Calculated properties

r²SCAN gives EuCoGa5 [P4/mmm] a largest atom-resolved magnetic moment of 6.63 Bohr magnetons, a Js of 0.00 T, an unsigned degree of spin polarisation at EF of 0.0 % and a lowest energy among non-FM spin configurations, referenced to FM of -55 meV per magnetic atom.
r²SCAN+U gives RbKMnAl4O9 [C2/m] a largest atom-resolved magnetic moment of 2.62 Bohr magnetons, a Js of 0.00 T and a lowest energy among non-FM spin configurations, referenced to FM of -2 meV per magnetic atom.
r²SCAN gives LaEuAlO4 [I4mm] a largest atom-resolved magnetic moment of 6.61 Bohr magnetons, a Js of 0.00 T and a lowest energy among non-FM spin configurations, referenced to FM of -7 meV per magnetic atom.
r²SCAN+rVV10 predicts that Cs2MnPdF6 [Fm-3m] has a largest atom-resolved magnetic moment of 3.96 Bohr magnetons, a Js of 0.22 T and a lowest energy among non-FM spin configurations, referenced to FM of 70 meV per magnetic atom.
r²SCAN gives NiMnO(AsO4) [C2/c] a largest atom-resolved magnetic moment of 3.32 Bohr magnetons, a Js of 0.25 T and a lowest energy among non-FM spin configurations, referenced to FM of -17 meV per magnetic atom.
r²SCAN+U predicts that Pb(VO)2(PO4)2 [P21/c] (remark: the magnetic order is undecided) has a largest atom-resolved magnetic moment of 0.73 Bohr magnetons and a Js of 0.12 T.
PBE+U gives VReCl6 [Pnnm] a largest atom-resolved magnetic moment of 2.26 Bohr magnetons, a Js of 0.00 T and a lowest energy among non-FM spin configurations, referenced to FM of -139 meV per magnetic atom.
r²SCAN gives Gd6Tl2BN [Fm-3m] a largest atom-resolved magnetic moment of 7.02 Bohr magnetons, a Js of 0.00 T, an unsigned degree of spin polarisation at EF of 0.0 % and a lowest energy among non-FM spin configurations, referenced to FM of -33 meV per magnetic atom.
r²SCAN gives Co3TaMo4N8 [P63/mmc] a largest atom-resolved magnetic moment of 1.86 Bohr magnetons, a Js of 0.00 T and a lowest energy among non-FM spin configurations, referenced to FM of -46.8 meV per magnetic atom.
r²SCAN+U gives CsYCoO4 [R-3] a largest atom-resolved magnetic moment of 2.94 Bohr magnetons, a Js of 0.00 T and a lowest energy among non-FM spin configurations, referenced to FM of -23.6 meV per magnetic atom.
PBE gives TiMnNi2Sb2 [I-42d] a largest atom-resolved magnetic moment of 3.85 Bohr magnetons, a Js of 0.00 T and a lowest energy among non-FM spin configurations, referenced to FM of -35 meV per magnetic atom.
r²SCAN+U predicts that AgNiF3 [R-3] (remark: the magnetic order is undecided) has a largest atom-resolved magnetic moment of 1.74 Bohr magnetons, a Js of 0.35 T and a lowest energy among non-FM spin configurations, referenced to FM of -0.3 meV per magnetic atom.
r²SCAN+U+rVV10 gives Rb3Mn2Cl7 [I4/mmm] a largest atom-resolved magnetic moment of 4.44 Bohr magnetons, a Js of 0.00 T and a lowest energy among non-FM spin configurations, referenced to FM of -36 meV per magnetic atom. When it is measured, the ordered moment is 4.2 μB (Sr3Ti2O7 type, for Mn, along c, grown from the melt, neutron diffraction).
r²SCAN+U gives Li8Ni19O27 [R3m] (remark: the magnetic order is undecided) a largest atom-resolved magnetic moment of 1.58 Bohr magnetons, a Js of 0.74 T and an unsigned degree of spin polarisation at EF of 100 %.
r²SCAN predicts that LaScGe [I4/mmm] has a largest atom-resolved magnetic moment of 0.26 Bohr magnetons, a Js of 0.15 T and an unsigned degree of spin polarisation at EF of 61 %.
r²SCAN predicts that TaMnSb2 [P-3m1] has a largest atom-resolved magnetic moment of 3.90 Bohr magnetons, a Js of 0.51 T, an unsigned degree of spin polarisation at EF of 19 % and a lowest energy among non-FM spin configurations, referenced to FM of 55 meV per magnetic atom.
r²SCAN gives Heusler Ir2MnAl [Fm-3m] a largest atom-resolved magnetic moment of 3.77 Bohr magnetons, a Js of 0.00 T, an unsigned degree of spin polarisation at EF of 0.0 % and a lowest energy among non-FM spin configurations, referenced to FM of -31 meV per magnetic atom.
r²SCAN+U predicts that RbFeO2 [P41212] has a largest atom-resolved magnetic moment of 3.67 Bohr magnetons, a Js of 0.00 T and a lowest energy among non-FM spin configurations, referenced to FM of -337 meV per magnetic atom. Measurements on RbFeO2 (Pbca) find an ordered moment of 3.925 μB (for Fe, neutron powder diffraction).
r²SCAN gives Ce2NTe [R-3m] a largest atom-resolved magnetic moment of 0.87 Bohr magnetons, a Js of 0.00 T, an unsigned degree of spin polarisation at EF of 0.0 % and a lowest energy among non-FM spin configurations, referenced to FM of -15 meV per magnetic atom.
r²SCAN predicts that Mn2ReO7 [R-3m] has a largest atom-resolved magnetic moment of 3.99 Bohr magnetons, a Js of 0.00 T and a lowest energy among non-FM spin configurations, referenced to FM of -8 meV per magnetic atom.
r²SCAN predicts that Mn3FeGeSb [Pmm2] (remark: the magnetic order is undecided) has a largest atom-resolved magnetic moment of 3.94 Bohr magnetons, a Js of 0.71 T, an unsigned degree of spin polarisation at EF of 24 % and a lowest energy among non-FM spin configurations, referenced to FM of -52.5 meV per magnetic atom.
r²SCAN+rVV10 gives CsReCl4 [I4/mcm] a largest atom-resolved magnetic moment of 2.34 Bohr magnetons, a Js of 0.00 T and a lowest energy among non-FM spin configurations, referenced to FM of -53 meV per magnetic atom.
r²SCAN+U gives RbCuFeF7 [C2] (remark: the magnetic order is undecided) a largest atom-resolved magnetic moment of 3.95 Bohr magnetons, a Js of 0.24 T and a lowest energy among non-FM spin configurations, referenced to FM of 0.0 meV per magnetic atom.
r²SCAN gives Tl2MnCl6 [Fm-3m] a largest atom-resolved magnetic moment of 2.88 Bohr magnetons, a Js of 0.00 T and a lowest energy among non-FM spin configurations, referenced to FM of -4 meV per magnetic atom.
r²SCAN+U predicts that Li11Co6O18 [Fdd2] has a largest atom-resolved magnetic moment of 1.07 Bohr magnetons, a Js of 0.00 T and a lowest energy among non-FM spin configurations, referenced to FM of -2 meV per magnetic atom.
r²SCAN+U+rVV10 gives LiCo2O4 [C2/c] a largest atom-resolved magnetic moment of 1.01 Bohr magnetons, a Js of 0.00 T and a lowest energy among non-FM spin configurations, referenced to FM of -5 meV per magnetic atom.
r²SCAN+U gives KV(SO4)2 [C2/m] (remark: the magnetic order is undecided) a largest atom-resolved magnetic moment of 1.57 Bohr magnetons, a Js of 0.00 T and a lowest energy among non-FM spin configurations, referenced to FM of 0.0 meV per magnetic atom.
r²SCAN predicts that Mo2MnB3 [Cmcm] has a largest atom-resolved magnetic moment of 2.66 Bohr magnetons, a Js of 0.49 T, an unsigned degree of spin polarisation at EF of 14 % and a lowest energy among non-FM spin configurations, referenced to FM of 6 meV per magnetic atom.
r²SCAN+rVV10 gives Eu2PBr [R-3m] a largest atom-resolved magnetic moment of 6.80 Bohr magnetons, a Js of 1.44 T, an unsigned degree of spin polarisation at EF of 96 % and a lowest energy among non-FM spin configurations, referenced to FM of 5 meV per magnetic atom.
r²SCAN gives Mn2Pd2Al [I4/mmm] a largest atom-resolved magnetic moment of 3.89 Bohr magnetons, a Js of 0.00 T, an unsigned degree of spin polarisation at EF of 0.0 % and a lowest energy among non-FM spin configurations, referenced to FM of -271 meV per magnetic atom.
PBE gives MnS3 [Pnnm] a largest atom-resolved magnetic moment of 1.69 Bohr magnetons, a Js of 0.00 T, an unsigned degree of spin polarisation at EF of 0.0 % and a lowest energy among non-FM spin configurations, referenced to FM of -62 meV per magnetic atom.
r²SCAN gives EuWC2 [Pnma] a largest atom-resolved magnetic moment of 6.44 Bohr magnetons, a Js of 1.40 T, an unsigned degree of spin polarisation at EF of 48 % and a lowest energy among non-FM spin configurations, referenced to FM of 4 meV per magnetic atom.